Benchmark for norrishite (KLiMn2Si4O12)

Density: calculated: r2SCAN+U 3.24 g/cm³ | measured: 3.21 g/cm³ (norrishite 1M, single crystal, calculated from X-ray cell); 3.25 g/cm³ (norrishite 1M, single crystal, measured specific gravity)
Volume: calculated: r2SCAN+U 11.81 Å³/atom | measured: 11.74 Å³/atom (diffraction)